Computed values

crystal & symmetry & theory & result & experimental value \\
\hline
rhombohedral Bi2ZrB2O8 & No. 166 & r2SCAN+rVV10 & density 7.97 g/cm³; energy above competing phases 195 meV/atom; cohesive energy 5.83 eV/atom & - \\
tetragonal Li3MnOF3 & No. 123 & r2SCAN+U & formation energy -2.84 eV per atom & - \\
tetragonal YNbO4 & - & hybrid DFT (HSE06) & calculated band gap 5.57 eV & YNbO4 (monoclinic fergusonite, C2/c): band gap = 4.55 eV (powder, UV-vis diffuse reflectance) \\
K4ZnP2 & R-3m & r2SCAN+rVV10 with independent particles and HSE06's gap & electronic permittivity by independent particles 4.82; spread of the onset of absorption between polarisations 0.17 eV; limiting solar efficiency of a film 500 nm thick 11.3 %; absorption coefficient at 589 nm 0.22 per μm & - \\